Calculated properties

[PBEsol] 2H delafossite AgCoO₂: mean atomic volume = 10.7 Å³/atom
[PBE+D3(BJ)] Ga₄TeSe₂S (P3m1, no. 156): mean atomic volume = 25.1 Å³/atom
[PBE] willemite-II Si3N4 (I-43d), +1.5% uniaxial strain along [001]: mean atomic volume = 9.8 Å³/atom; vs observed: unstrained Si3N4 (P63/m): volume = 10.42 Å³/atom (diffraction)
[MS2] CoCu₂Al₆ (I4/mmm, no. 139), under 3 GPa: mean atomic volume = 15.1 Å³/atom
[PBE] InBN2 (P3m1): mean atomic volume = 10.7 Å³/atom
[GFN1-xTB (tight binding)] TiSSe (P3̄m1, no. 164) (remark: doubtful: it relaxed to a cell whose proportions differ from the given one's by over 8%): mean atomic volume = 18.2 Å³/atom
[MACE-MPA-0 (machine-learned potential)] Ge₃C (P3m1, no. 156): mean atomic volume = 17.3 Å³/atom
[PBEsol] Sn2GeC7 (Imm2): mean atomic volume = 11.3 Å³/atom
[PBEsol] Si7C (P-43m): mean atomic volume = 17.2 Å³/atom
[PBE] CsKFe₄As₄ (Cmmm, no. 65): mean atomic volume = 21.2 Å³/atom
[r2SCAN] HfZr3S8 (C2/m): mean atomic volume = 19.6 Å³/atom
[PBEsol] HfNi₂Si₂ (I4/mmm, no. 139), +1% axial strain in the [001] direction: mean atomic volume = 13.3 Å³/atom
[PBE] half-Heusler LuAuSn: mean atomic volume = 24.6 Å³/atom; vs observed: volume = 23.58 Å³/atom (diffraction)
[r2SCAN] rocksalt GeS (Fm3̄m, no. 225), under 7.5 GPa: mean atomic volume = 17.8 Å³/atom; vs observed: GeS (Pnma) at ambient pressure: volume = 20.48 Å³/atom (diffraction)
[MACE-MPA-0 (machine-learned potential)] Sr₃LaTaAl₃O₁₂ (Amm2, no. 38): mean atomic volume = 11.8 Å³/atom
[SevenNet-0 (machine-learned potential)] KBe₂BO₃F₂ (R32, no. 155), C2 starting geometry: mean atomic volume = 12.3 Å³/atom; vs observed: volume = 11.78 Å³/atom (diffraction)
[PBEsol] FeCoPtNi (Pmmm, no. 47), -1% axial strain in the [010] direction: mean atomic volume = 11.9 Å³/atom
[PBE] BaZrSb₆ (C2/m, no. 12): mean atomic volume = 32.4 Å³/atom
[EAM (force field)] FeCo₇ (P4/mmm, no. 123): mean atomic volume = 11.2 Å³/atom
[PW91] cubic perovskite PbSnO₃: mean atomic volume = 13.9 Å³/atom; vs observed: PbSnO3 (Fd-3m): volume = 15.39 Å³/atom (diffraction)
[revPBE] WNb (Cmmm, no. 65): mean atomic volume = 17.2 Å³/atom
[PET-OMat-S+D3(BJ) (machine-learned potential)] AuCuGa₂O₄ (P6̄m2, no. 187), under 9 GPa: mean atomic volume = 11.1 Å³/atom
[PET-OMat-S (machine-learned potential)] NbW₃C₂N₂ (Pmm2, no. 25), -1% equibiaxial strain in (001): mean atomic volume = 10.5 Å³/atom
[PET-OMat-S (machine-learned potential)] GeSiO₄ (Cmmm, no. 65), under 1.5 GPa: mean atomic volume = 8.8 Å³/atom